DFT results

1. B2AlP2As (P3m1, no. 156): DFT (PBE) average volume per atom 14.9 Å^3/atom
2. In2NSb (R3m, no. 160), in the unit cell of In2NAs: DFT (PBE) (remark: doubtful) average Fermi velocity 4.770 10⁵ m/s
3. WHfCN (P3m1, no. 156): DFT (PBE) mean density of states in a window of roughly ±0.2 eV centred on EF 0.386 states/eV per atom, average Fermi velocity 3.523 10⁵ m/s
4. tetragonal TiPbO3, P = 15 GPa: GLLB-SC calculated energy gap 2.89 eV
5. fluorite-type SiO2: AM05 calculated direct band gap 1.949 eV; vs experimental value: SiO2 (P42/mnm): optical gap = 8.75 eV (single crystal, 290 K, optical absorption threshold)
6. L12 Cu3Pt, -0.75% (111) biaxial strain: SevenNet-l3i5 (machine-learned potential) E_strained − E_unstrained 1.433 meV/atom, avg. in-plane stress (+ = tension) -2.418 GPa
7. Al2CaSi2 (P-3m1, no. 164): DFT (PBEsol) crystallographic density Dx 2.425 g cm⁻³, average nearest-neighbour interatomic distance 2.599 Å, lattice parameter a 4.127 Å, lattice constant c 6.971 Å, average distance from the Ca site to its 6 nearest neighbors 2.997 Å; vs experimental value: a = 4.13, c = 7.145 Å (single crystal, single-crystal X-ray diffraction)
8. VTa2N3 (P-62m, no. 189): MACE-MPA-0 (machine-learned potential) Voigt–Reuss–Hill shear modulus 45.65 GPa, aggregate Young's modulus Y (VRH) 132.0 GPa, elastic stiffness coefficient c11 434.5 GPa, elastic stiffness coefficient c12 418.4 GPa, elastic stiffness coefficient c13 315.3 GPa, elastic stiffness coefficient c33 669.5 GPa